formula & space group & case & theory & result & lab value \\
\hline
rock-salt TaC & Fm-3m & +3.6% uniaxial strain along [001] & r²SCAN & density of states within about 0.2 eV of the Fermi energy 0.312 states/eV per atom; average Fermi velocity 9.743 10⁵ m/s; direction-averaged Drude plasma frequency 8.279 eV; in-plane Drude plasma frequency 8.385 eV; c-axis Drude plasma frequency 8.061 eV; direction-averaged resistivity scaling figure of merit (ρ$_{0λ}$) 7.141 10⁻¹⁶ Ω m² & unstrained TaC (Fm-3m): plasma energy 7.9 eV (fit to optical phase data) \\
CsCl-type OsTi & - & - & AM05 & volume per atom 14.3 Å³ per atom & volume 14.61 Å³/atom (diffraction) \\
titanium nitride & - & at 5 GPa & GGA-PBE & density of states within about 0.2 eV of the Fermi energy 0.418 states/eV per atom; average Fermi velocity 7.101 10⁵ m/s & - \\
magnesium metasilicate & R$\bar{3}$c, #167 & - & HSE06@PBE & calculated smallest valence-to-conduction band gap at the same k-point 5.774 eV & MgSiO3 (enstatite, Pbca): band gap 8.8 eV (300 K, normal-incidence specular reflectance) \\
ordered Hf$_{0.5}$Zr$_{0.5}$B & P4/mmm, #123 & - & MACE-MPA-0 (machine-learned potential) & volume per atom 14.6 Å³ per atom & - \\
SiSn & P-6m2 & - & MS2 & E$_{f}$ 0.16 eV/atom & - \\
PbSn$_{3}$Se$_{4}$ & Pm$\bar{3}$m, #221 & - & r2SCAN+rVV10 & enthalpy of mixing ΔH$_{mix}$ from the Fm$\bar{3}$m end members PbSe and SnSe 6.171 meV atom⁻¹ & - \\
B1 lithium chloride & - & - & HSE06@PBE & calculated band gap E$_{g}$ 7.88 eV & band gap 9.4 eV (NaCl structure) \\
EuGe2-type calcium disilicide & P$\bar{3}$m1, #164 & - & GGA-PBEsol & room-temperature resistivity 21.5 μΩ-cm & CaSi2 (6-layer polytype, R-3m): resistivity 63 μΩ cm (single crystal, 295 K) \\
full-Heusler SnNi$_{2}$Ti & - & at 2 GPa & GGA-PBEsol & lattice parameter along the a axis 6.016 Å; mass density 8.663 g/cm3; average nearest-neighbour interatomic distance 2.605 Å; minimum first-shell coordination distance d$_{min}$ of Sn 2.605 Å; longest Sn–X distance (X = first-shell neighbor) 2.605 Å; ΔV/V$_{0}$ -1.104 % & SnNi2Ti (L2_1, Fm-3m) at ambient pressure: a = 6.09 Å; SnNi2Ti (AlCu2Mn type, Fm-3m) at ambient pressure: density 8.35 g/cm³ (powder, X-ray density) \\
SrAlGeH & P3m1 & +1% biaxial strain in the (0001) plane & GGA-PBEsol & lattice parameter along the a axis 4.272 Å; unit-cell parameter c 4.797 Å; mass density 4.122 g/cm3; average nearest-neighbour interatomic distance 2.132 Å; minimum first-shell coordination distance d$_{min}$ of Sr 2.506 Å; longest Sr–X distance (X = first-shell neighbor) 2.506 Å & unstrained SrAlGeH (P3m1): a = 4.242 Å (295 K, powder X-ray diffraction) \\
AlB2N3 & I-4m2 & -1.6% biaxial strain in the (001) plane & GGA-PBEsol & stiffness matrix element C33 662.7 GPa; stiffness matrix element C44 234.9 GPa; E$_{strained}$ − E$_{unstrained}$ 7.501 meV atom⁻¹; average in-plane stress (tensile positive) -10.44 GPa; ν$_{H}$ 0.223; speed of sound (longitudinal, polycrystalline) 13.33 km s⁻¹ & - \\